With DFT-HSE06, we obtain for InGa4P2Sb3 (I-4m2) a computed smallest direct gap of 0.709 eV.

With DFT-r2SCAN, we obtain for K3GeSe3 (C2/m) a static permittivity of 8.3.

With OFR2, we obtain for Sr2AuAl (R3m) a density of states within about 0.2 eV of the Fermi level of 0.858 states/eV per atom and a mean Fermi velocity of 3.690 10⁵ m/s.

Calculations on ScBiSb2Se2Te4 (Pm) (biaxial ε∥ = +0.5%, (010) plane) with vdW-DF-C09 yield a computed smallest direct gap of 0.712 eV.

With MACE-MPA-0 (machine-learned potential), we obtain for Sc3RuAl3Sn2 (P-62m) a lowest optical phonon at the zone centre (negative if imaginary) of 98.49 cm⁻¹.

Calculations on Cs2Na3LiAsP (Pm) with PET-OMat-S (machine-learned potential) yield a lowest optical phonon at the zone centre (negative if imaginary) of 34.84 cm⁻¹.

With mTASK, we obtain for Ga3Al2P2Sb3 (R3m) a computed smallest direct gap of 1.667 eV.

With optB88-vdW, we obtain for Cs2K2Mg4SbAs3 (I4mm) (+0.75% biaxial strain in the (001) plane) a computed band gap of 0.95 eV.

Calculations on CdPbTeO6 (P312) with SevenNet-l3i5 (machine-learned potential) yield a lowest optical phonon at the zone centre (negative if imaginary) of 68.16 cm⁻¹.

Calculations on CsNaOsO4 (I-4) (biaxial ε∥ = -0.5%, (100) plane) with GLLB-SC yield a computed band gap of 2.35 eV.

With PET-OMAD-S (machine-learned potential), we obtain for Pd3B (P6_322) a volume of 13.0 Å³/atom. Experimentally, Pd3B (Pnma) has a volume of 12.49 Å³/atom (diffraction).

With DFT-PBEsol, we obtain for ScInCO (R-3m) an energy of formation of -1.11 eV/atom.

With MACE-MPA-0 (machine-learned potential), we obtain for Mg3MnFe2Pt6 (Cmmm) (remark: not the ground state) a volume of 15.1 Å³/atom.

Calculations on SrPtGe3 (I4mm) (uniaxial [001] strain of +3.6%) with PET-MAD-S 1.6 (machine-learned potential) yield a lowest optical phonon at the zone centre (negative if imaginary) of 84.08 cm⁻¹.

With DFT-PBEsol, we obtain for Cs2Na2HgP2 (R-3m) (remark: doubtful) a mean electronic relative permittivity of 5.683 and a long-wavelength refractive index (mean over directions) of 2.384.

With DFT-HSE06, we obtain for Ga2Al5P7 (R3m) (in the Ga2Al5As7 lattice) a computed band gap of 2.32 eV.